Computed values

Calculations on rhombohedral ZnPtF₆ (space group R3̄, #148) with r²SCAN yield an atomic volume of 12 Å^3/atom. As measured, it has a volume of 12.37 Å³/atom (diffraction).
Calculations on tetragonal V₂Ni (space group I4/mcm, #140) with r²SCAN yield a formation energy from the elements of -0.1 eV atom⁻¹.